Ge4SSeTe2 (Pm), -1% biaxial strain in the (010) plane | TASK | calculated E_gap: 0.33 eV
Ga2TeSe (P3m1, No. 156), ε_biax = -0.8% in the (0001) plane | r2SCAN+D3(BJ) | calculated E_gap: 0.93 eV; vs experiment: GaTe0.5Se0.5 (alloy, monoclinic, C2/m): band gap 1.8 eV (nanostructure, photoluminescence)
ScCdInO4 (R3m, No. 160), under 7.5 GPa pressure | DFT-HSE06 | calculated E_gap: 2.86 eV
AgAuBr2 (P3m1, No. 156), under 1 GPa pressure | DFT (LDA) (remark: doubtful: the gap is so narrow that the bands may be crossed or inverted) | calculated E_gap: 0.04 eV
Ta2NbC3 (I4/mmm), +3% shear strain between [100] and [001] | PW91 | calculated E_gap: 0.00 eV
K3BaSe2Br (P4/mmm, No. 123) | rev-vdW-DF2 | calculated E_gap: 0.60 eV
alpha-NaAsF6 | PBE0 | calculated E_gap: 7.80 eV
Ba2ZnBi2 (Ibam), +3% biaxial strain in the (010) plane, other dimensions held | HSE06@PBE (remark: doubtful: the step to a band edge, which was taken from another method's bands, may not hold here) | calculated E_gap: 0.48 eV
WSSe, free-standing 2D crystal, biaxial in-plane strain ε = -1.5% | DFT-PBEsol | calculated E_gap: 1.73 eV
SrSnSe3 (Pnma) | DFT-r2SCAN | calculated E_gap: 0.58 eV
ZrGeO4 (I-4m2, No. 119) | HSE06@PBE | calculated E_gap: 4.66 eV
InTe (R3m, No. 160), under 1.5 GPa pressure | HSE06@PBE | calculated E_gap: 0.56 eV; vs experiment: InTe (tetragonal TlSe-type, I4/mcm) at ambient pressure: band gap 0.4 eV (77 K, scanning tunnelling spectroscopy)
ScInAl2N4 (P2/m, No. 10), ε_biax = +2% in the (001) plane | DFT-PBE | calculated E_gap: 1.77 eV
SbBr3 (R-3, No. 148) | GW (G₀W₀@PBE) | calculated E_gap: 3.37 eV
grattarolaite (Fe3PO7) (R3m, No. 160), ε_biax = -0.75% in the (0001) plane | HSEsol (remark: not the ground state) | calculated E_gap: 3.22 eV
InGaAl2Sb4 (Cm, No. 8) | HSE06@PBE | calculated E_gap: 0.92 eV
Sb2Se3, free-standing 2D crystal | DFT-HSE06 | calculated E_gap: 0.99 eV
ZrTaB2 (P4/mmm, No. 123), with the lattice vectors of ZrTaC2 | DFT-PBE | calculated E_gap: 0.00 eV
SnSi5Ge6 (Pmm2, No. 25), under uniaxial strain of +1.5% in the [010] direction, other dimensions fixed | PBE0@PBE | calculated E_gap: 1.31 eV
CsTlPb2F6 (R3), +1% biaxial strain in the (0001) plane, other dimensions held | PBE0@PBE | calculated E_gap: 5.33 eV
CsSb (F-43m, No. 216) | DFT-r2SCAN | calculated E_gap: 0.00 eV; vs experiment: CsSb (P212121): band gap 0.8 eV
Pb2ZnF6 (I4/mmm, No. 139) | r2SCAN+rVV10 | calculated E_gap: 4.02 eV
Cd2SSe (P3m1) | HSE06@PBE | calculated E_gap: 1.51 eV
Sb4Se5S, free-standing 2D crystal | PBE0@PBE | calculated E_gap: 2.16 eV